TPSSh run on Na3Ba3P2Bi in P-62m, hexagonal, at p = 3 GPa finished: calculated band gap = 1.27 eV
HSE run on ordered SnS0.5Te0.5 in P4/mmm, tetragonal finished: calculated band gap = 0.00 eV
HSE run on Pb3Ge5 in R3m finished: calculated band gap = 0.00 eV
HSE run on Sc6O3N2 in C2/m finished: calculated band gap = 0.00 eV
HSE run on PbMn2F6 in P-31m, trigonal finished: calculated band gap = 4.51 eV
HSE06+D3(BJ) run on NaHSe in Ama2, orthorhombic finished: calculated band gap = 3.36 eV
HSE run on GeSb4S7 in P-3m1, trigonal finished: calculated band gap = 0.78 eV
M05-2X run on Sr4Li4AsPBi2 in P-6m2, hexagonal finished: calculated band gap = 3.76 eV
TASK run on Cd4HgS2Te3 in Cm, monoclinic finished: calculated band gap = 1.29 eV
rMS-RPBEl run on Sr2TeSe2 in I4/mmm finished: calculated band gap = 1.00 eV
MGGAC run on 6H-ZnS in P63mc, hexagonal, uniaxially strained by +3% along [11-20] finished: calculated band gap = 3.15 eV [experiment: unstrained ZnS (6H, P63mc): band gap 3.84 eV]
HSE03 run on AgAlTiSe4 in I-4, tetragonal finished: calculated band gap = 1.81 eV
AM05 run on HfZrTiO6 in P3m1, trigonal finished: calculated band gap = 1.90 eV
HSE run on Ga3Al5P7As in R3m, rhombohedral, +0.75% isotropic strain within the (0001) plane finished: calculated band gap = 2.21 eV
HSE03 run on Ca3SiO in Imma, orthorhombic, -3% isotropic strain within the (010) plane finished: calculated band gap = 0.15 eV [experiment: unstrained Ca3SiO (Imma): band gap 0.87 eV (powder, diffuse reflectance)]
HSE run on Hf2TiSiO8 in Cmm2 finished: calculated band gap = 3.74 eV